DFT results

Q: What does SevenNet-l3i5 (machine-learned potential) give for MgSiO3 (space group Imm2)?
A: The energy of formation is -2.6 eV/atom.
Experimentally, MgSiO3 (Pbca) has a formation enthalpy of -1546 kJ/mol (298 K).

Task: estimate the PET-OMAD-S (machine-learned potential) result for zinc-blende GaAs (space group F-43m).
Answer: volume 23 Å³/atom
In the lab, GaAs (F-43m) shows a volume of 22.59 Å³/atom (diffraction).